| Compound | Symmetry | Case | Method | Remark | Result | experiment |
|---|---|---|---|---|---|---|
| SnTe (tin telluride) | Cmcm, no. 63 | - | optB86b-vdW | - | formation enthalpy -0.27 eV atom⁻¹ | SnTe (NaCl structure (B1), Fm-3m): formation enthalpy -61.2 kJ/mol (298 K) |
| cubic SrSnO3 | Pm-3m | - | HSE06 hybrid DFT | - | calculated band gap 3.27 eV | SrSnO3 (perovskite, Pnma): optical gap 4.06 eV |
| Ag2HgGeS4 | I-42m, no. 121 | - | HSE06 hybrid DFT | - | calculated band gap 1.23 eV | - |
| Sr2CeIrO6 | P2_1/c, no. 14 | - | r2SCAN meta-GGA | - | volume per atom 14.1 Å^3/atom | volume 14.07 Å³/atom (diffraction) |
| Cu2CdGeTe2S2 | C2, no. 5 | Al interstitial (Al(i)) | the study of a defect (r2SCAN, against HSE06's band edges) | - | formation energy of the defect with the Fermi level at mid-gap, under growth conditions that favour it 3.20 eV; interstitial formation energy at mid-gap (elemental reference) 0.94 eV | - |
| NaSr2Ga7 | C222, no. 21 | (011)-oriented surface | r2SCAN meta-GGA | on (011), next to Ga, Na and Sr | dissociative adsorption barrier of gas-phase H2 (r2SCAN) 0.588 eV; r2SCAN activation energy for dissociation of adsorbed H2 0.68 eV; r2SCAN transition-state energy for H2 dissociation 0.59 eV; DFT-r2SCAN energy of side-by-side H2 dissociation products 0.26 eV | - |
| Y3Ni7Ge4 | C2/m, no. 12 | - | r2SCAN meta-GGA | - | net magnetic moment μ 0.00 μB/atom | - |
| Mn2Al2As | C2/m, no. 12 | - | r2SCAN meta-GGA | - | site magnetic moment (max.) 3.06 μB; magnetization 0.00 T; absolute DOS spin polarization at EF 0.00 %; min(E_non-FM) − EFM -88 meV per magnetic atom | - |